First-principles data

vacancy-ordered double perovskite Rb₂PtBr₆ by DFT (PBEsol) (remark: without LO-TO splitting) → highest optical phonon frequency at Γ 236 cm⁻¹
BaCu₂ in P6/mmm, cell parameters taken from BaAu₂ by DFT (PBEsol) (remark: without LO-TO splitting) → highest optical phonon frequency at Γ 109 cm⁻¹
AuInSTe in Cc by hybrid DFT (HSE06) (remark: without LO-TO splitting) → highest optical phonon frequency at Γ 365 cm⁻¹
Mg₂ZnO₃ in Pmmm by DFT (PBEsol) (remark: without LO-TO splitting) → highest optical phonon frequency at Γ 605 cm⁻¹
TaRhCo₄ in F4̄3m by hybrid DFT (HSE06) (remark: doubtful: the run may have ended in a false, metastable or unconverged electronic or spin state; without LO-TO splitting) → highest optical phonon frequency at Γ 364 cm⁻¹
TiIr₂Ga in Fm3̄m by PET-OMat-S (machine-learned potential) (remark: without LO-TO splitting) → highest optical phonon frequency at Γ 215 cm⁻¹
TiWGe in I4mm by DFT (PBEsol) (remark: without LO-TO splitting) → highest optical phonon frequency at Γ 290 cm⁻¹
K2CdSnO4 in I-4 by MACE-MPA-0 (machine-learned potential) (remark: doubtful: it relaxed to a cell whose proportions differ from the given one's by over 8%; without LO-TO splitting) → highest optical phonon frequency at Γ 620 cm⁻¹
ordered Hg₀.₆Zn₀.₄Se in R3m by Stillinger-Weber (force field) (remark: without LO-TO splitting) → highest optical phonon frequency at Γ 319 cm⁻¹
stannite Cu₂ZnGeS₄, biaxially strained by -1.5% in the (001) plane, cell otherwise fixed by DFT (PBEsol) (remark: without LO-TO splitting) → highest optical phonon frequency at Γ 386 cm⁻¹
MgMoN2 in P63/mmc by AM05 (remark: without LO-TO splitting) → highest optical phonon frequency at Γ 785 cm⁻¹
AgCuGa₂O₄ in P6̄m2 by DFT (PBEsol) (remark: without LO-TO splitting) → highest optical phonon frequency at Γ 724 cm⁻¹
monoclinic ZrO₂, -1.2% strain applied along the [010] axis by DFT (PBEsol) (remark: without LO-TO splitting) → highest optical phonon frequency at Γ 746 cm⁻¹ [measured: unstrained ZrO2 (monoclinic, P21/c): highest zone-centre phonon 753 cm⁻¹ (powder, Raman spectroscopy)]
Cs3SeO4F in P-43m by PBEsol+D4 (remark: without LO-TO splitting) → highest optical phonon frequency at Γ 826 cm⁻¹
LaNi2As2 in I4/mmm, -0.75% biaxial strain in the (001) plane by DFT (r2SCAN) (remark: without LO-TO splitting) → highest optical phonon frequency at Γ 240 cm⁻¹
In2PbCl6 in R3, on the lattice of In2PbBr6 by DFT (r2SCAN) (remark: without LO-TO splitting) → highest optical phonon frequency at Γ 259 cm⁻¹